DFT results

formula  space group  system  method  remark  result  observed
Sr2Mn2O5  P4/mmm  started as P4/mmm  LDA  not the ground state  electronic DOS in a window of about ±0.2 eV centered on the Fermi energy 0.141 states/eV per atom; degree of spin polarisation around EF 27.57 %; largest single-site spin moment (m_max) 3.127 μ_B  Sr2Mn2O5 (Pbam): ordered moment 3.44 μB (for Mn, 20 K, neutron powder diffraction)
In3GaP3As  R3m, no. 160  -2% biaxial strain in the (0001) plane  PBE  -  calculated electronic band gap 0.00 eV  -
indium gallium aluminum antimonide (In2Ga2Al3Sb7)  I-4m2, no. 119  -  PET-OMAD-S (machine-learned potential)  -  formation energy -0.10 eV/atom  -
Zn3PAs  Cmme, no. 67  -  MACE-MPA-0 (machine-learned potential)  -  cell volume per atom 19.8 Å³ per atom  -
indium gallium selenide (InGaSe2)  -  two-dimensional crystal, -1% uniaxial strain along a shortest lattice vector  PET-OMat-S+D3(BJ) (machine-learned potential)  without LO-TO splitting  top zone-centre optical mode 264 cm-1  -
Zn2SeTe  R-3m, no. 166  -  PBEsol  -  cell volume per atom 20.4 Å³ per atom  -
Si3GeO8  P1, no. 1  -  PBE0@PBE  -  calculated direct gap Eg,dir 7.803 eV  -
argutite (germanium oxide)  -  -  PBE  doubtful: it includes the strain energy of another functional's geometry  E − E(P3221) -3.79 meV/atom  -